Computed values

DFT (PBE) gives Sc3In (space group Fm-3m) a net moment of 0.35 μB/atom. In experiments on Sc3In (P63/mmc), the net moment is 0.0338 μB/atom (extrapolated to 0 K, by magnetisation measurements).
DFT (r2SCAN) predicts that K2Al7 (space group P-3m1) has a net moment of 0.00 μB/atom.
DFT (r2SCAN) gives Ta2Ni2H3 (space group P-4m2) a net moment of 0.00 μB/atom.
r²SCAN+D4 gives GaH2Br5 (space group P1) a net moment of 0.00 μB/atom.
DFT (r2SCAN) gives RbNbB2O6 (space group Pmn21) a net moment of 0.00 μB/atom.
DFT (r2SCAN) gives Ni2AlO4 (space group Cmmm) a net moment of 0.00 μB/atom.
DFT (r2SCAN) gives AgZn2InS4 (space group Pmn21) a net moment of 0.00 μB/atom.
optB86b-vdW gives Te2Se (space group C2) a net moment of 0.00 μB/atom.
r²SCAN+D4 gives ThNF (space group R-3m) a net moment of 0.00 μB/atom.
DFT (PBE) gives Re2Cu (space group P63/mmc) a net moment of 0.00 μB/atom.
DFT (r2SCAN) gives Cu5Zn2Ga (space group I4/mmm) a net moment of 0.00 μB/atom.
r²SCAN+rVV10 gives Rb2HfI6 (space group P21/c) a net moment of 0.00 μB/atom.
r²SCAN+rVV10 predicts that TlSnCl3 (space group Cmc21) has a net moment of 0.00 μB/atom.
DFT (r2SCAN) gives CsRbHfF6 (space group F-43m) a net moment of 0.00 μB/atom.
DFT (r2SCAN) predicts that PbCdHf2O6 (space group R3) has a net moment of 0.00 μB/atom.
DFT (r2SCAN) gives Pd3V2S8 (space group Pbam) a net moment of 0.00 μB/atom.
r²SCAN+rVV10 gives Na2CoAlO4 (space group P2/m) a net moment of 0.00 μB/atom.
r²SCAN+rVV10 gives NaMgSb (space group P4/nmm) a net moment of 0.00 μB/atom.
r²SCAN+rVV10 gives RbCdSb (space group P63/mmc) a net moment of 0.00 μB/atom.
rev-vdW-DF2 gives La2CdH2 (space group I4/mmm) a net moment of 0.00 μB/atom.
r²SCAN+rVV10 gives HfZrOCl2 (space group P3m1) a net moment of 0.00 μB/atom.
r²SCAN+U predicts that Na2ZnCoF6 (space group C2/m) (remark: the magnetic order is undecided) has a net moment of 0.30 μB/atom.
r²SCAN+rVV10 gives Cu3AlS4 (space group P-43m) a net moment of 0.00 μB/atom.
r²SCAN+rVV10 gives LuAgCd2Te4 (space group I-42m) a net moment of 0.00 μB/atom.